First-principles data

hexagonal Mn3Ge [P63/mmc]; HISS (remark: doubtful); atomic volume 17.2 Å^3/atom
Mo₂GaC MAX phase; AM05; atomic volume 13.0 Å^3/atom
ordered ZnS₀.₂₅Se₀.₂₅Te₀.₅ [R3m]; LDA; atomic volume 24.2 Å^3/atom
Ba2TaS2Se2 [I4/mmm]; PBEsol; atomic volume 26.2 Å^3/atom
ordered SnS₀.₈Te₀.₂ [C2/m]; HSE06; atomic volume 26.1 Å^3/atom
orthorhombic yttrium indium oxide; r²SCAN+D3(BJ)-ATM; atomic volume 12.8 Å^3/atom [experiment: YInO3 (P63cm): volume = 13.86 Å³/atom (diffraction)]
CaAgAuIn [F-43m]; r²SCAN+D3(BJ)-ATM; atomic volume 20.9 Å^3/atom
Ca₄ZnAl [P4/mmm]; r2SCAN; atomic volume 30.8 Å^3/atom
Sc₃Tl₂InSe₆ [C2/m]; HISS; atomic volume 25.9 Å^3/atom
La₃Zn₂Ge [P4/mmm]; r2SCAN; atomic volume 26.5 Å^3/atom
orthorhombic nickel germanide, [010] axis strained uniaxially by +3%; PBEsol; atomic volume 13.2 Å^3/atom [experiment: unstrained NiGe (Pnma): volume = 13.40 Å³/atom (diffraction)]
Pd₃Cu [P4/mmm]; EAM (force field); atomic volume 14.1 Å^3/atom
AuAlO2 [Pna21]; r2SCAN; atomic volume 13.8 Å^3/atom
Ag2ZnSiO4 [Pc], +1% uniaxial strain along [001]; r²SCAN+D3(BJ)-ATM; atomic volume 12.9 Å^3/atom [experiment: unstrained Ag2ZnSiO4 (Pc): volume = 12.98 Å³/atom (diffraction)]
B₅N₄Sb [I-4]; r2SCAN; atomic volume 8.0 Å^3/atom
MnCoZn₄ [P4/mmm]; PBEsol; atomic volume 12.6 Å^3/atom
La₂O₂S (lanthanum oxysulfide) [Pnnm]; LDA; atomic volume 18.9 Å^3/atom [experiment: La2O2S (P-3m1): volume = 19.70 Å³/atom (diffraction)]
KSrSb [F-43m]; MS2; atomic volume 42.5 Å^3/atom
La₃GaO [Pm-3m]; LDA; atomic volume 23.5 Å^3/atom
RbI (rubidium iodide) [P6₃/mmc]; PBEsol; atomic volume 48.7 Å^3/atom [experiment: RbI (Fm-3m): volume = 49.21 Å³/atom (diffraction)]
WNi₃In₂ [P4/mmm]; HSEsol; atomic volume 13.9 Å^3/atom
K₂ZrCl₂I₄ [C2/m]; PBE0; atomic volume 39.5 Å^3/atom
Na₃GaP₂O₈ [C2/m]; r2SCAN; atomic volume 11.0 Å^3/atom [experiment: Na3GaP2O8 (P-1): volume = 12.20 Å³/atom (293 K, diffraction)]
ordered Mg₀.₅Cd₀.₅S₀.₅Se₀.₅ [P3m1], external pressure of 4 GPa; LDA; atomic volume 23.0 Å^3/atom
Pb2Zn2Se3Te [Cm]; PBEsol; atomic volume 28.0 Å^3/atom
NbW₃ [Fm-3m]; PBEsol; atomic volume 16.1 Å^3/atom
VGeS₄ [I4₁md]; PBEsol; atomic volume 18.5 Å^3/atom
YHfCu [P4/nmm]; MACE-MPA-0 (machine-learned potential); atomic volume 22.4 Å^3/atom
ordered Sn₀.₁₂₅Ge₀.₇₅Si₀.₁₂₅ [R3m]; PBEsol; atomic volume 23.9 Å^3/atom
TaAu₆Al [P4/mmm]; r2SCAN; atomic volume 17.4 Å^3/atom
BaPdIn [P-6m2]; r²SCAN+rVV10; atomic volume 29.8 Å^3/atom
Ti₂PtNiGe₂ [R3m], [0001] axis strained uniaxially by -2%; SevenNet-l3i5 (machine-learned potential); atomic volume 16.3 Å^3/atom